Calculations on a (0001) slab of NbBeB (space group P-6m2) with DFT-r2SCAN yield a surface energy of 3.85 J/m2.

Calculations on Heusler Co2FeGa (double counting: fixed, bands: r2scan, kelvin: 600) with r²SCAN+DMFT at 600 K with a fixed double counting, paramagnetic yield an energy gap from paramagnetic DMFT of 0.0 eV, a largest long-lived local moment along one axis in paramagnetic DMFT of 2.61 μB and a largest single-axis instantaneous local moment from dynamical mean-field theory of 2.82 μB. When Co2FeGa (Fm-3m) is measured, the band gap is 0 eV (metallic, no gap).

With r²SCAN+U, we obtain for La11V12O36 (space group P1) an E_f of -3.21 eV/atom.

Calculations on CrTaN2 (space group R3m) with DFT-r2SCAN yield a cell volume per atom of 9.8 Å³/atom.

With DFT-r2SCAN, we obtain for CoOF (space group Pmn21) a largest atomic magnetic moment of 2.61 μB, a saturation magnetization of 0.00 T and a ferromagnetic stabilization energy relative to the lowest competing magnetic order of -188.4 meV per magnetic atom.

Calculations on CuGaMoO5 (space group C2/m) with DFT-r2SCAN yield a magnetization M of 0.00 μB per atom.

Calculations on Fe7Co3Al10 (space group P2/m) with DFT-r2SCAN yield a magnetization M of 0.00 μB per atom.

Calculations on CoAlO3 (space group R3c) with r²SCAN+U yield a density of 5.22 g/cm3 and an energy above the lowest-energy combination of other phases of 24 meV/atom.